Simulation summary

1. monoclinic TaInSeCl4 (C2): r2SCAN meta-GGA volume per atom 28.9 Å^3/atom
2. Sr3OS2 (P-3m1): r2SCAN+D3(BJ) volume per atom 23.4 Å^3/atom
3. zinc blende GaSb, +0.8% biaxial strain in the (111) plane: GGA-PBEsol volume per atom 28.9 Å^3/atom
4. tetragonal CdSe (P4_2/mnm): GGA-PBEsol volume per atom 29.6 Å^3/atom [observed: CdSe (P63mc): volume = 28.05 Å³/atom (diffraction)]
5. monoclinic RbK3N4F2 (Cm), at 10 GPa: r2SCAN meta-GGA volume per atom 15.2 Å^3/atom
6. Cu2CrO2 (P-3m1): GGA-PBEsol (remark: not the ground state) volume per atom 10.8 Å^3/atom
7. tetragonal CsBrF (I4/mmm): GGA-PBEsol volume per atom 29.8 Å^3/atom
8. orthorhombic ordered Sc0.5Ga0.5N (Pmm2): r2SCAN meta-GGA volume per atom 10.4 Å^3/atom
9. trigonal CrTiSi3C5 (P3m1): r2SCANh volume per atom 11.1 Å^3/atom
10. tetragonal Fe3Si4 (I4/mmm): GGA-PBEsol volume per atom 10.8 Å^3/atom
11. monoclinic Cu2CrAlO4 (C2/m): PET-OMat-S (machine-learned potential) volume per atom 10.8 Å^3/atom
12. rhombohedral SnB2TiO6 (R-3): SevenNet-l3i5 (machine-learned potential) volume per atom 11.4 Å^3/atom